Computed values

crystal & symmetry & system & functional & remark & result & measured \\
\hline
trigonal RbScGeCl₆ & #149 & (10-10)-plane biaxial strain: -2.25% & GW (G0W0 from PBE) & - & calculated smallest direct gap 5.767 eV & - \\
AtCl$_{3}$ & Cmc2$_{1}$ & under +3.6% shear between [100] and [001] & PBEsol & - & calculated smallest direct gap 1.186 eV & - \\
RuPt2 & P-3m1 & - & LDA & - & formation energy 0.02 eV per atom & - \\
La$_{2}$PtPdP$_{2}$ & P$\bar{6}$m2 & - & SevenNet-l3i5 (machine-learned potential) & - & elastic constant C44 35.98 GPa; Poisson's ratio (Hill average) 0.349; longitudinal speed of sound in a polycrystal 4.336 km/s; transverse speed of sound in a polycrystal 2.091 km/s; elastic Debye temperature 252.2 K & - \\
BaZrN$_{2}$ & P4/nmm & under 4 GPa pressure & r2SCAN & - & lattice constant a 4.133 Å; lattice constant c 8.258 Å; density 6.039 g/cm³; mean distance to the nearest neighbour 2.207 Å; shortest distance from N to its first shell of neighbours 1.979 Å; longest distance from N to its first shell of neighbours 2.192 Å & BaZrN2 (P4/nmm) at ambient pressure: a = 4.161, c = 8.392 Å (powder, diffraction) \\
Ba$_{4}$Tl$_{3}$InP$_{4}$ & Cm & - & PET-OMat-S (machine-learned potential) & - & volume 33.1 Å³ per atom & - \\
KTlCu$_{4}$Nb$_{2}$S$_{8}$ & Pm & -1% biaxial strain parallel to (100) & MACE-MPA-0 (machine-learned potential) & - & volume 24.2 Å³ per atom & - \\
Ta$_{2}$CrMn$_{2}$Fe & C2/m & - & PBEsol & without LO-TO splitting & highest zone-center phonon 364 cm⁻¹ & - \\
IrCu & Pm-3m & - & LDA & - & formation energy 0.31 eV per atom & - \\
GaBiSe & P2$_{1}$/m & - & LDA & - & electron effective mass 0.18 electron masses & - \\
Co3CuAl2 & P4mm & +3% biaxial strain in the (001) plane, other dimensions held & LDA & - & magnetic moment 0.40 μB per atom & - \\
antiperovskite Ca$_{3}$SnO & Pm$\bar{3}$m & uniaxial strain ε = -4.5% along [111] & AM05+SOC & - & energy relative to the unstrained cell 18.58 meV/atom; uniaxial stress, positive in tension -5.982 GPa & - \\
InAl4P5 & Imm2 & +6.75% shear strain between [100] and [001] & r2SCAN+D3(BJ) & - & mean electronic relative permittivity 7.803; long-wavelength refractive index (mean over directions) 2.793 & - \\
Ta$_{5}$Rh & P4/mmm & -1% biaxial strain parallel to (001) & LDA & - & density of states within about 0.2 eV of the Fermi level 0.819 states/eV per atom & - \\
Mg$_{2}$Cd$_{3}$Se$_{2}$S$_{3}$ & Cm & - & AM05 & - & electron effective mass 0.17 electron masses & - \\
CoGe & Pnma & on the lattice of CoSi & r2SCAN & - & mean distance to the nearest neighbour 2.244 Å; mean distance from the Ge site to its 10 nearest neighbours 2.479 Å & - \\